Formula	Space group	System	Theory	Remark	Result	observed
Ag<sub>2</sub>AuZn	I4/mmm, tetragonal	-	PBEsol	without LO-TO splitting	top zone-centre optical mode 166 cm-1	-
IK<sub>2</sub>O<sub>6</sub>Y	Fm-3m, cubic	biaxial ε<sub>∥</sub> = +1%, (001) plane	HSE06	-	calculated minimum direct band gap 4.287 eV; energy difference ΔE with respect to the unstrained lattice 2.503 meV atom⁻¹; mean in-plane stress (negative in compression) 2.812 GPa	-
rock-salt AsIn	Fm-3m, cubic	biaxial ε<sub>∥</sub> = -1%, (001) plane	PET-OMat-S (machine-learned potential)	-	min. optical phonon freq. at Γ (imag. as negative) 78.36 cm-1	-
Li5Cd4	P-3m1	-	HSE06	doubtful: it includes the strain energy of another functional's geometry	E<sub>form</sub> -0.24 eV per atom	-
AsF<sub>5</sub>Tl<sub>2</sub>	I4mm, tetragonal	-	r2SCAN	-	m<sub>e</sub>* 0.62 m₀	-
Sn6SiO8	F-43m	-	r2SCAN+rVV10	doubtful	reciprocal of the direction-averaged inverse hole effective mass 1.442 m₀	-
RuSeTe	Pmn2<sub>1</sub>, orthorhombic	-	LDA	doubtful: it includes the strain energy of another functional's geometry	E<sub>form</sub> -0.39 eV per atom	-
HfAuIn	F-43m	+2% biaxial strain in the (001) plane, other dimensions held	r2SCAN	-	energy difference ΔE with respect to the unstrained lattice 14.67 meV atom⁻¹; mean in-plane stress (negative in compression) 5.110 GPa	-
BaS<sub>2</sub>	Immm, orthorhombic	-	N12	without LO-TO splitting	top zone-centre optical mode 492 cm-1	BaS2 (C2/c): highest zone-centre phonon 474 cm⁻¹ (nanostructure, Raman)
CuAuGaBO4	I-4	-	r2SCAN	-	N(E) within ~0.2 eV of E<sub>F</sub> 0.604 states/eV per atom	-
AsCsGaH	P3m1, trigonal	-	PBEsol	-	calculated bandgap energy 0.88 eV	-
AlAsBa<sub>2</sub>O<sub>6</sub>	Fm-3m, cubic	-	PBEsol	doubtful	⟨ε<sub>∞</sub>⟩ 5.255; zero-frequency electronic refractive index (directional average) 2.292	-